First-principles data

Compound  Space group  Case  Theory  Remark  Result  measured
ScInAl2N4  P3m1, trigonal  under 4.5 GPa pressure  DFT-PBEsol  -  relative volume change -2.563 %  -
BaTi2O5  C2, monoclinic  -1.2% (100) biaxial strain  PET-OMat-S+D3(BJ) (machine-learned potential)  -  strain-induced change in total energy 2.624 meV atom⁻¹; average in-plane normal stress (+ tensile, − compressive) -2.799 GPa  -
Pt4FeAl3  P3m1, trigonal  -  MACE-MPA-0 (machine-learned potential)  -  average volume per atom 14.8 Å³/atom  -
Pt3NiGe2Si2  Pm, monoclinic  -  DFT (LDA)  -  calculated band-gap energy 0.00 eV  -
ordered Ge0.5Si0.5O2  R-3m, rhombohedral  -  DFT-PBEsol  -  calculated smallest direct gap 3.878 eV  -
VSe2  P-3m1, trigonal  cell parameters taken from HfSe2  DFT (LDA)  -  frequency of the lowest Γ-point optical mode (negative values denote imaginary frequencies) -42.48 cm^-1  -
α-GeTe  R3m  -2.4% biaxial strain in the (10-10) plane  DFT-PBE  without LO-TO splitting  highest phonon wavenumber at q = 0 (without LO–TO splitting) 167 cm^-1  unstrained GeTe (rhombohedral, R3m): highest zone-centre phonon = 122 cm⁻¹ (A1 mode, Raman)
ordered W0.5Mo0.5S2  -  two-dimensional (2D) nanosheet  PW91  -  ΔHf -0.88 eV atom⁻¹  -
SnGe4Si  P3m1, trigonal  -0.75% (11-20) biaxial strain  DFT-PBE  -  average volume per atom 25.0 Å³/atom  -
MnBr2  -  sheet  hybrid DFT (HSE06)  -  CBM depth below vacuum 3.15 eV  -
LaTe2  P63/mmc  -  SevenNet-0 (machine-learned potential)  doubtful: it includes the strain energy of another functional's geometry  ΔHf -1.20 eV atom⁻¹  -
WNbS2Se2  P3m1, trigonal  -  DFT (LDA)  -  mean density of states in a window of roughly ±0.2 eV centred on EF 0.490 states/eV per atom  -
BaSrZrTiO6  Pmmm, orthorhombic  -0.8% strain applied along the [010] axis  DFT-PBE  -  calculated band-gap energy 2.26 eV  -
AgH2N  P42/ncm  -  optB88-vdW  -  average volume per atom 9.4 Å³/atom  -
Sc3InGa2N6  P3m1, trigonal  -1.2% (0001) biaxial strain  DFT-PBEsol  -  strain-induced change in total energy 4.834 meV atom⁻¹; average in-plane normal stress (+ tensile, − compressive) -6.117 GPa  -
Ta5AlC6  Pmmm, orthorhombic  -  PET-MAD-S 1.6 (machine-learned potential)  -  average volume per atom 10.9 Å³/atom  -
MgScSe2I  I-4m2, tetragonal  -  DFT (LDA)  -  stiffness matrix element C44 -32.81 GPa  -
Pt2CuAl  P4/mmm, tetragonal  +3% strain applied along the [110] axis  DFT (LDA)  -  average volume per atom 13.5 Å³/atom  -
Zn3B2Ge3C2  P-6m2  on the lattice of Hg3B2Ge3C2  DFT-PBE  doubtful  mean density of states in a window of roughly ±0.2 eV centred on EF 0.169 states/eV per atom  -
TiZr2TaSe8  C2/m, monoclinic  +0.75% (100) biaxial strain  PBE+D3(BJ)  -  first-shell Se bond distance (max.) 2.667 angstrom; ε⊥ (normal to the (100) plane) -0.332 %  -
SrSi2  P-3m1, trigonal  -  DFT-PBEsol  -  average volume per atom 22.9 Å³/atom  SrSi2 (P4332): volume = 23.26 Å³/atom (diffraction)
HfSSe  P2/m, monoclinic  +2.25% (100) biaxial strain, out-of-plane dimension fixed  r²SCAN+rVV10  -  calculated smallest direct gap 1.058 eV  -
K2CaC2O6  R-3m, rhombohedral  +3% (0001) biaxial strain, out-of-plane dimension fixed  PBEsol+D3  -  calculated smallest direct gap 4.156 eV  -
Sr2InSbN4  C2/m, monoclinic  +1.5% (001) biaxial strain  PET-OMat-S (machine-learned potential)  -  strain-induced change in total energy 4.203 meV atom⁻¹; average in-plane normal stress (+ tensile, − compressive) 2.909 GPa  -